Computed values

Ga3 Ti4 (P6/mmm, #191) by optB86b-vdW -> density of states within about 0.2 eV of the Fermi level 0.435 states/eV per atom
Ag1 Gd1 O1 (P4/nmm, #129) by PBEsol -> density of states within about 0.2 eV of the Fermi level 0.150 states/eV per atom, spin polarisation near the Fermi level -15.94 %, shear modulus (Hill average) 30.01 GPa, Young's modulus (Hill average) 79.36 GPa, elastic constant C11 128.5 GPa, elastic constant C12 63.21 GPa
Cr1 N3 W1 Zr1 (P3m1, #156) by PBEsol -> formation energy -0.82 eV per atom
Rh2 Ta1 (Cmmm, #65) by HSE06 -> volume 14.7 Å³ per atom
copper(I) nitrate (R-3c, #167) by PBEsol -> hole mass (harmonic mean over directions) 1.893 m_e, shear modulus (Hill average) 23.77 GPa, Young's modulus (Hill average) 65.31 GPa, elastic constant C11 141.8 GPa, elastic constant C12 88.54 GPa
Al5 P3 Se3 (Pmm2, #25) by PBEsol -> formation energy -0.68 eV per atom
YMnPb (P63/mmc), on the lattice of ScMnPb by HISS (remark: doubtful; without LO-TO splitting) -> highest zone-center phonon frequency 204 cm⁻¹
rhombohedral BaBiO3 (R-3), +0.8% uniaxial strain along [0001] by optB88-vdW -> volume 17.5 Å³ per atom [measured: unstrained BaBiO3 (R-3): volume 16.52 Å³/atom (diffraction)]
S1 Sc2 Se2 (Immm, #71) by LDA -> shear modulus (Hill average) 39.32 GPa, Young's modulus (Hill average) 96.69 GPa, Poisson's ratio (Hill average) 0.229, longitudinal speed of sound in a polycrystal 5.083 km/s, transverse speed of sound in a polycrystal 3.012 km/s, elastic Debye temperature 357.5 K
Ge1 In2 Ni3 (P6/mmm, #191), (11-20) plane strained biaxially by -2.4%, remaining dimensions unchanged by HSE06 -> density of states within about 0.2 eV of the Fermi level 0.366 states/eV per atom, energy relative to the unstrained cell 16.49 meV/atom, mean in-plane stress, positive in tension -7.384 GPa
Al1 Cu1 Ir1 Pt1 (F-43m, #216) by HSEsol -> calculated band gap 0.00 eV
Bi1 Cu1 Sr1 (P-6m2, #187) by r2SCAN -> lattice constant a 4.577 Å, lattice constant c 4.642 Å, density 7.099 g/cm³, mean distance to the nearest neighbour 2.934 Å
Na2HgBr2I2 (P1), on the lattice of Ag2HgBr2I2 by PET-OMat-S (machine-learned potential) (remark: without LO-TO splitting) -> highest zone-center phonon frequency 162 cm⁻¹
AuCu3O2 (P2) by PBEsol -> formation energy -0.26 eV per atom
O12 V6 W1 (R-3, #148), keeping the In6WO12 lattice by r2SCAN -> net magnetic moment 0.63 μB per atom
Ag1 Ba2 O4 Y1 (P4/mmm, #123) by DD-r2SCANH -> calculated smallest direct gap 4.002 eV